Computed values

Formula  Space group  System  expt.  Theory  Remark  Result
Cr$_{2}$N$_{7}$Ti$_{5}$  #12  ordering with C2/m symmetry, 33% of pairs unlike  -  PBEsol  -  formation energy per atom -1.56 eV/atom
GaIn$_{2}$PSb$_{2}$  #119  under uniaxial strain of +1% in the [001] direction  -  r2SCAN  without LO-TO splitting  highest phonon wavenumber at q = 0 (without LO–TO splitting) 288 cm-1
BiNbO$_{6}$Pb$_{2}$  #25  at p = 4 GPa  -  r2SCAN+rVV10  -  calculated minimum direct energy gap 1.356 eV
KAgBr2  P-3m1  -0.75% biaxial strain in the (0001) plane  -  LDA  -  cell volume per atom 26.6 Å³ per atom
t-zirconium dioxide  -  -  a = 5.11 Å (tetragonal, face-centred fluorite-type cell), density 6.1 g/cm³ (tetragonal)  PBEsol  -  unit-cell edge length a 3.587 Å; length of lattice vector c 5.176 Å; crystal density 6.145 g/cm3; average nearest-neighbor distance 2.077 Å; shortest O–X distance (X in the first shell) 2.077 Å; longest O bond length in the first coordination shell 2.077 Å
WSSe  -  sheet  -  LDA  doubtful: it includes the strain energy of another functional's geometry  formation energy per atom -0.79 eV/atom
Li$_{3}$NbSTe$_{3}$  #160  -  -  PBE  -  cell volume per atom 34.6 Å³ per atom
Cs$_{2}$Cu$_{2}$Se$_{4}$Ti  #132  (001) biaxial strain, ε = -1%  unstrained Cs2Cu2Se4Ti (P42/mcm): volume 27.08 Å³/atom (153 K, diffraction)  PBEsol  -  cell volume per atom 26.1 Å³ per atom
Ti2NbVO8  Pmmm  -  -  PBEsol  -  formation energy per atom -2.82 eV/atom
ordered Hf$_{0.5}$Zr$_{0.5}$N  #99  -  -  PBEsol  -  formation energy per atom -1.97 eV/atom
rock-salt NaBr  Fm-3m  +1.5% biaxial strain in the (111) plane  -  PBE+SOC  -  ΔE vs. the undeformed cell 1.345 meV/atom; average of the two in-plane principal stresses (tension taken as positive) 0.512 GPa
Cl$_{6}$CrV  -  2D sheet, in-plane uniaxial ε = -1%, ⊥ shortest lattice translation  -  PBE  -  largest local magnetic moment (spin contribution) 3.015 μ_B
CuCrS$_{2}$ (copper chromium disulfide)  #160  (0001) biaxial strain, ε = -1%  -  MACE-MPA-0 (machine-learned potential)  -  ΔE vs. the undeformed cell 1.651 meV/atom; average of the two in-plane principal stresses (tension taken as positive) -1.599 GPa
Ge$_{4}$O$_{8}$PbW  #10  -  -  PET-MAD-S 1.6 (machine-learned potential)  -  isotropic shear modulus μ (Hill approximation) 23.06 GPa; Young's modulus (Voigt–Reuss–Hill average) 60.20 GPa
hexagonal zinc(II) selenide  -  -  ZnSe (zincblende, F-43m): bulk modulus 62 GPa (ultrasonic)  PBEsol  -  B$_{0}$ 65 GPa
HgSiCS  P3m1  -  -  PBEsol  doubtful: the gap is so narrow that the bands may be crossed or inverted  calculated minimum direct energy gap 0.215 eV
rock-salt CsBr  Fm-3m  -  CsBr (Pm-3m): highest zone-centre phonon 76.39 cm⁻¹ (measured phonon dispersion)  PBE+D3(BJ)  without LO-TO splitting  highest phonon wavenumber at q = 0 (without LO–TO splitting) 73 cm-1
FeGa$_{2}$Te$_{4}$  #111  +2% biaxial (001) strain at constant perpendicular cell length  -  MACE-MPA-0 (machine-learned potential)  -  ΔE vs. the undeformed cell 5.690 meV/atom; average of the two in-plane principal stresses (tension taken as positive) 1.390 GPa
Sb$_{2}$S$_{3}$ (antimony sulfide)  -  2D sheet, +4.8% uniaxial strain along the shortest lattice vector, other dimensions fixed  -  PBE  -  VBM depth below vacuum 5.94 eV
BN$_{4}$Sc$_{3}$  #6  -  -  LAK  -  electron effective mass m* 0.93 m_e
Fe$_{2}$MnNi$_{3}$  #12  -  -  MACE-MPA-0 (machine-learned potential)  without LO-TO splitting  highest phonon wavenumber at q = 0 (without LO–TO splitting) 261 cm-1
TiMo  Cmmm  +0.5% biaxial strain in the (001) plane  -  revPBE  -  D(E) averaged from about 0.2 eV below to about 0.2 eV above E$_{F}$ 1.197 states/eV per atom; average v$_{F}$ 4.409 10⁵ m/s
CoCu$_{2}$Ni  #44  -  -  PBEsol  -  unit-cell edge length a 2.464 Å; b lattice parameter 8.286 Å; length of lattice vector c 4.285 Å; crystal density 9.289 g/cm3; average nearest-neighbor distance 2.464 Å; shortest Ni–X distance (X in the first shell) 2.464 Å
CNdNi$_{3}$  #221  -  -  SevenNet-l3i5 (machine-learned potential)  -  isotropic shear modulus μ (Hill approximation) 28.86 GPa; Young's modulus (Voigt–Reuss–Hill average) 80.83 GPa; elastic constant C$_{11}$ 228.6 GPa; elastic constant C$_{12}$ 88.65 GPa; elastic constant C$_{44}$ 14.39 GPa